First-principles data

MS2-lithium monoboride / r²SCAN+rVV10 / density ρ 1.33 g/cm3 / cohesive energy E_c 4.15 eV atom⁻¹ / total density of states (TDOS) at E_F 0.144 per eV per atom
BaNbCN (P4/nmm) / r2SCAN meta-GGA / formation energy per atom -0.58 eV atom⁻¹
K2Na (P42/mnm) / r2SCAN meta-GGA / formation energy per atom 0.02 eV atom⁻¹
PrIF2 (R-3m) / r²SCAN+rVV10 (on a learned potential's structures, which DFT didn't relax again where its forces were small, with any size correction from that potential's own relaxations) / migration energy for vacancy-mediated F diffusion along the most favorable pathway 0.32 eV
Ta2O5 (C2/m) / r²SCAN+rVV10 / calculated minimum direct band gap 3.57 eV [measured: Ta2O5 (Amm2): band gap 4.0 eV (powder, diffuse reflectance)]
V6ReFe (I4/mmm), (114) surface / r2SCAN meta-GGA / WF 4.68 eV
Ba4Ta2S9 (P2/c) / r2SCAN meta-GGA / incompressibility 43 GPa
yttrium hydride oxide (YHO) (Pnma) / HSE06 hybrid DFT / calculated VBM–CBM gap 3.97 eV [measured: YHO (fcc): optical gap 3.6 eV (film, direct allowed transitions, approximate value)]